Simulation summary

HfS3Se3Zr2 (space group Cm)
functional: HSE03
calculated lowest direct bandgap: 1.435 eV

CuGaP2Se6 (space group P-31c)
functional: evGW@r2SCAN
calculated band-gap energy: 1.19 eV

Fe2PdTe4 (space group C2/m), spins parallel
functional: DFT-r2SCAN
total magnetic moment per atom: 0.74 μB per atom

Br4Cs2F2Ti (space group C2/m)
functional: DFT-HSE06
E_f: -2.29 eV/atom

CuInSSe (space group C2/m)
functional: PET-OMAD-S (machine-learned potential)
remark: without LO-TO splitting
maximum zone-center phonon frequency (no LO-TO splitting): 312 cm⁻¹

NTi6Y2 (space group P-3m1), on the lattice of Ti6In2N
functional: DFT-HSE06
calculated band-gap energy: 0.00 eV

γ-Ge4O9Pb, +3.6% uniaxial strain along [100]
functional: DFT-r2SCAN
V/N: 13.0 Å3/atom
expt.: unstrained Ge4O9Pb (C2): volume = 12.59 Å³/atom (diffraction)

Mo2Se6W (space group P-6m2)
functional: DD-r2SCANH
calculated band-gap energy: 1.51 eV